- ordered Hf0.5Zr0.5Se2 in Pc: HSE06@PBE calculated smallest direct gap 1.932 eV
- Li5NCl2 in R-3m: GGA-PBEsol calculated smallest direct gap 2.091 eV
- SnLi2Br4Cl2 in I4/mmm: AM05 calculated smallest direct gap 1.266 eV
- Ru4GeSi3 in R3, on the lattice of Fe4GeSi3: MS2 calculated smallest direct gap 0.373 eV
- marcasite-type FeP2 in Pnnm, +3% biaxial strain in the (001) plane: GW (G0W0@PBE) calculated smallest direct gap 0.889 eV
- SnSi5C6 in P3m1: GW (G0W0@PBEsol) calculated smallest direct gap 3.197 eV
- HfSn3O8 (hafnium tin oxide) in P2/m: GGA-PBE calculated smallest direct gap 1.668 eV
- InGaAlAs3 (indium gallium aluminum arsenide) in P3m1, (0001)-plane biaxial strain: -1.5%: B3LYP calculated smallest direct gap 1.006 eV
- α-cesium chloride: GW (G0W0@PBE) calculated smallest direct gap 7.914 eV; vs observed: band gap = 8.3 eV
- NbMnCoAl in F-43m: PBEsol0 (remark: doubtful: the step to a band edge, which was taken from another method's bands, may not hold here) calculated smallest direct gap 2.001 eV
- zinc metagermanate (ZnGeO3) in R-3, fixed ZnSnO3 cell: HSE06@PBE calculated smallest direct gap 2.316 eV
- MgSn3O4 (magnesium tin oxide) in P4mm, P = 1 GPa: HSE06@PBE calculated smallest direct gap 2.438 eV
- rhombohedral potassium hexafluoroarsenate: HSE06@PBE calculated smallest direct gap 7.259 eV
- TiSiC2 in P3m1, ε_biax = -1.5% in the (11-20) plane, all other strains zero: revPBE calculated smallest direct gap 0.707 eV
- zinc telluride (ZnTe) in P63mc: DFT-LDA calculated smallest direct gap 1.111 eV; vs observed: ZnTe (F-43m): band gap = 2.39 eV (2 K)
- MgCdZnO3 (magnesium cadmium zinc oxide) in P3m1, (11-20)-plane biaxial strain: -2%: r2SCAN meta-GGA calculated smallest direct gap 1.733 eV
- K2PtC2 (potassium platinum carbide) in P-3m1: GW (G0W0@PBEsol) calculated smallest direct gap 1.383 eV
- ZnCd2WN4 in Pc, +1.5% biaxial strain in the (001) plane, other dimensions held: PBE0@PBE calculated smallest direct gap 3.228 eV
- ZnHg3S3Se in Pm: PBE0 calculated smallest direct gap 1.598 eV
- LaSi2TaO8 in I-4m2, P = 7.5 GPa: GGA-PBEsol calculated smallest direct gap 3.271 eV
- KCuO (potassium copper oxide) in I4/mmm: GGA-PBEsol calculated smallest direct gap 1.385 eV
- gallium phosphide (GaP), (110)-plane biaxial strain: +2%: DFT-LDA calculated smallest direct gap 1.329 eV; vs observed: unstrained GaP (F-43m): smallest direct gap = 2.9 eV (300 K)
- Sn3S2Se4 in C2/m: PBE+D3(BJ) calculated smallest direct gap 0.677 eV
- YLuAl2O6 (yttrium lutetium aluminum oxide) in P-3m1: PBE0@PBE calculated smallest direct gap 6.517 eV
- GeSb2S2Te2 in R3m, (0001)-plane biaxial strain: +3%: DFT-LDA calculated smallest direct gap 0.473 eV
- rock-salt SrTe in Fm-3m, +2% uniaxial strain along [111], other dimensions held: GW (G0W0@PBE) calculated smallest direct gap 3.680 eV; vs observed: unstrained SrTe (Fm-3m): smallest direct gap = 3.6 eV (optical spectroscopy)
- Zn2Pb2Se3Te in Pm: vdW-DF calculated smallest direct gap 1.151 eV
- SrTaNO2 in Pmc21: HSE06+D3(BJ) calculated smallest direct gap 2.237 eV; vs observed: SrTaNO2 (perovskite, I4/mcm): optical gap = 2.1 eV (powder, from absorption onset wavelength, diffuse reflectance)
- w-boron nitride, (10-10)-plane biaxial strain: +1.6%: GGA-PBEsol calculated smallest direct gap 7.974 eV; vs observed: BN (hexagonal (layered), P63/mmc): smallest direct gap = 6.42 eV (film, 300 K, photocurrent excitation spectroscopy)
- Hf2TiO6 (hafnium titanium oxide) in P-3m1, P = 10 GPa: r2SCAN meta-GGA calculated smallest direct gap 2.444 eV
- ordered Cd0.5Zn0.5O in R3m, (0001)-plane biaxial strain: +0.5%: GGA-PBE (remark: doubtful: the gap is so narrow that the bands may be crossed or inverted) calculated smallest direct gap 0.075 eV
- Ga2AlP3O12 in C2: HSE06@PBE calculated smallest direct gap 6.666 eV